Simulation summary

Calculations on RhO2 [P42/mnm] with BLYP yield an average volume per atom of 11.1 Å³/atom.
Calculations on ScNbS4 [I-4m2, #119] (under 3 GPa pressure) with MACE-MPA-0 (machine-learned potential) yield an average volume per atom of 21.1 Å³/atom.
With MACE-MPA-0+D3(BJ) (machine-learned potential), we obtain for SnSi3O8 [P2/m, #10] an average volume per atom of 9.0 Å³/atom.
With PBEsol, we obtain for MnFeNi [I4mm, #107] (+0.75% equibiaxial strain in (001)) an average volume per atom of 10.3 Å³/atom.
With PBEsol, we obtain for InGaTe2 [I4/mcm, #140] (+1.2% equibiaxial strain in (001)) an average volume per atom of 29.0 Å³/atom.
With PET-MAD-S 1.6 (machine-learned potential), we obtain for SnGeSi4 [Imm2, #44] (+0.5% equibiaxial strain in (001)) an average volume per atom of 22.9 Å³/atom.
When unstrained BaSnP2O8 (C2/m) is measured, the volume is 14.13 Å³/atom (293 K, diffraction). With r²SCAN+D3(BJ)-ATM, we obtain for BaSnP2O8 [C2/m, #12] ([001] axis strained uniaxially by +1.6%) an average volume per atom of 14.2 Å³/atom.
With r2SCAN, we obtain for Sr2ZrTiO6 [Fm-3m, #225] ([001] axis strained uniaxially by -3%) an average volume per atom of 12.9 Å³/atom.
Calculations on MoReS2Se2 [P3m1, #156] with PBE+D3(BJ) yield an average volume per atom of 18.2 Å³/atom.
With PBEsol, we obtain for ScIn2GaN4 [C2/m, #12] an average volume per atom of 11.5 Å³/atom.
With PBEsol, we obtain for Hf2Zr2C3N [R-3m] (-1.2% biaxial strain in the (0001) plane) an average volume per atom of 12.1 Å³/atom.
Calculations on K3NaCuCl6 [R-3m, #166] with PET-OMat-S (machine-learned potential) yield an average volume per atom of 29.5 Å³/atom.
When LaAlO3 (Pm-3m) is measured, the volume is 11.11 Å³/atom (diffraction). Calculations on LaAlO3 [I4/mcm, #140] with PBEsol yield an average volume per atom of 10.8 Å³/atom.
Calculations on Si2CN [R-3m, #166] with LDA yield an average volume per atom of 8.6 Å³/atom.
Calculations on Hf3Ta2S6Se4 [P3m1, #156] (+1.2% equibiaxial strain in (0001)) with PBE+D3(BJ) yield an average volume per atom of 21.7 Å³/atom.
With SevenNet-0 (machine-learned potential), we obtain for ZrMo3Fe3Si6 [Cmm2, #35] (remark: not the ground state) an average volume per atom of 14.3 Å³/atom.